1. In$_{3}$Sb$_{2}$As (P3m1): PBE+D3(BJ) bulk modulus K 44 GPa
2. MgAl$_{2}$O$_{4}$ (R3m): rigid-ion Morse (force field) bulk modulus K 214 GPa; vs observed: MgAl2O4 (spinel, Fd-3m): bulk modulus 192 GPa (single crystal, 300 K, high-pressure single-crystal X-ray diffraction)
3. Ag$_{2}$CuAl (Pmm2): DFT-PBEsol bulk modulus K 127 GPa
4. lime (CaO): PBE+D3 bulk modulus K 110 GPa; vs observed: bulk modulus 110 GPa (rocksalt (B1), approximate value)
5. MnPtNi (P3m1): PET-OMat-S (machine-learned potential) (remark: not the ground state) bulk modulus K 135 GPa
6. CoZnO$_{2}$ (Cm): rigid-ion Morse (force field) bulk modulus K 134 GPa
7. B$_{2}$NP (P$\bar{4}$m2): DFT-PBEsol bulk modulus K 232 GPa
8. AlNO4 (I-4): SevenNet-l3i5+D3(BJ) (machine-learned potential) bulk modulus K 50 GPa